Task: estimate the r2SCAN meta-GGA result for delafossite CuAlO₂ in R3̄m (temperature: 500).
Answer: maximum directional lattice thermal conductivity at 500 K from the Boltzmann transport equation with r2SCAN 35.59 W/m·K, Tr(κL)/3 of the isotopically pure material at 500 K (BTE, r2SCAN functional) 31.77 W/m·K, 4-phonon to total scattering rate ratio for heat-carrying modes (phonon BTE, r2SCAN, 500 K) 12.7 %, phonon mean-free-path at a normalised accumulated thermal conductivity of 0.5 at 500 K (Peierls–Boltzmann equation, r²SCAN) 28.5 nm, r2SCAN-BTE κl ∥ a at 500 K 29.52 W/m·K and lattice thermal cond. κ_latt ∥ b (T = 500 K, r2SCAN, Boltzmann eq.) 29.52 W/m·K

Q: What does r2SCAN meta-GGA give for BiThTe in P4/nmm?
A: The heat of formation is -1.07 eV per atom.

Q: What does r2SCAN+rVV10 give for TeSe₂ in P1̄?
A: The net magnetic moment μ is 0.00 μB per atom.

Task: estimate the HSE06 hybrid DFT result for Cu₂ZnTiTe₄ in P4̄2m.
Answer: theoretical minimum direct band gap 2.00 eV

Task: estimate the HSE06 hybrid DFT result for Ba₃WC₃ in P6₃.
Answer: theoretical electronic band gap 0.55 eV

Task: estimate the r2SCAN+rVV10 result for CuAl₂ in P4/mmm.
Answer: bulk modulus K 101 GPa
When CuAl2 (I4/mcm) is measured, the bulk modulus is 113.4 GPa (4.2 K, ultrasonic pulse-echo).

Task: estimate the linear response in r2SCAN result for ordered YSe₀.₇₅S₀.₂₅ in P4/mmm (spin-orbit: if heavy).
Answer: λ 0.92

Task: estimate the r2SCAN meta-GGA result for the (10-11) surface of MgAs2O6 in P-31m.
Answer: surface energy γ 1.05 J/m²

Task: estimate the r2SCAN+rVV10 result for RbAlTe₂ in I4/mcm.
Answer: theoretical density 4.53 g/cm3, ΔE vs. competing phases -86 meV per atom and E_coh per atom 3.36 eV per atom

Task: estimate the r2SCAN meta-GGA result for Li₅Cu₂Al₂ in P3̄m1 (spin-orbit: if heavy).
Answer: r2SCAN resistivity of a square wire of width 8 nm at 300 K, including any spin-orbit correction 16.8 μΩ cm

Task: estimate the Meep, on r2SCAN result for BaAlSi in P4/nmm.
Answer: WGP extinction ratio at 365 nm 32.9 dB and optical transmission through the wire-grid polarizer (WGP) at 365 nm 66 %

Task: estimate the HSE06 hybrid DFT result for LiBiF4 in I41/a.
Answer: theoretical minimum direct band gap 6.53 eV